Simulation summary

SrFeSi2O6 [Pbcn] by r2SCAN+U → calculated direct band gap 3.25 eV
Mn2TeSe [P-6m2] by HSE06 → calculated direct band gap 2.13 eV [lab value: Mn2TeSe (alloy, P63mc): band gap = 2.7 eV (film, UV-visible optical transmission)]
Ba3SrCa4Si4 [Pm] by HSE06 → calculated direct band gap 0.69 eV
Li2BeSi3 [I-42d] by r2SCAN → calculated direct band gap 0.25 eV
arsenic telluride [P63cm] by r2SCAN+rVV10 → calculated direct band gap 1.26 eV [lab value: As2Te3 (C2/m): band gap = 1.0 eV (298 K)]
ScSb3S6 [Cmc21] by r2SCAN → calculated direct band gap 1.70 eV
arsenic trioxide [P-421c] by HSE06+D3 → calculated direct band gap 4.48 eV, ρ 3.34 g/cm³, energy above the convex hull of competing phases 65 meV atom⁻¹ [lab value: As2O3 (cubic, Fd-3m): density = 3.87 g/cm³; As2O3 (monoclinic, P21/c): band gap = 4.0 eV]
Ra2BaIrO6 [P-1] by HSE06 → calculated direct band gap 1.95 eV
PO2F [P212121] by HSE06 → calculated direct band gap 7.79 eV
ScNbF7 [Fmmm] by r2SCAN+rVV10 → calculated direct band gap 1.78 eV
TiO2 [C2/c] by HSE06 → calculated direct band gap 5.23 eV [lab value: TiO2 (anatase, I41/amd): smallest direct gap = 3.98 eV (experiment quoted from earlier work)]
MnSi2B2O8 [P-1] by r2SCAN+U → calculated direct band gap 5.09 eV
La2PNSe4 [P21] by r2SCAN+rVV10 → calculated direct band gap 1.06 eV
BiIrO3 [P6322] by r2SCAN+rVV10 → calculated direct band gap 1.78 eV
CsBaBi [P4/nmm] by r2SCAN+rVV10 → calculated direct band gap 1.01 eV
CaFe3O4 [I-42m] by HSE06 → calculated direct band gap 2.54 eV
CaSnP2 [I-42d] by HSE06 → calculated direct band gap 2.04 eV
BaTeO2(SO4) [P21/c] by r2SCAN+rVV10 → calculated direct band gap 3.86 eV
CaBi2SnO8 [P2] by r2SCAN → calculated direct band gap 0.63 eV
CrVF7 [P21/c] by r2SCAN+U+rVV10 → calculated direct band gap 1.62 eV
MnAl2BO6 [Pnma] by HSE06 → calculated direct band gap 3.28 eV, ρ 4.13 g/cm³, energy above the convex hull of competing phases 22 meV atom⁻¹
CsCoFeO4 [Pna21] by HSE06 → calculated direct band gap 2.58 eV, ρ 4.00 g/cm³, energy above the convex hull of competing phases 33 meV atom⁻¹
LiSr3OsO6 [C2] by HSE06 → calculated direct band gap 2.91 eV
Sr3YRuO6 [R-3c] by HSE06 → calculated direct band gap 1.98 eV